compound	space group	theory	result	experiment
Be₂AuAlTe₄	I-42m	HSE06+D3	magnetization M 0.00 μB per atom	-
AgCuS	Cmcm	DFT-HSE06	calculated electronic band gap 1.02 eV	AgCuS (room-temperature orthorhombic (beta), Cmc21): band gap 0.9 eV (optical diffuse reflectance)
CaAl₂SiO₆	P2₁/c	DFT-r2SCAN	bulk modulus B 146 GPa	-
K₈Hg₂In₅VTe₁₆	I-4m2	DFT-HSE06	calculated electronic band gap 1.24 eV	-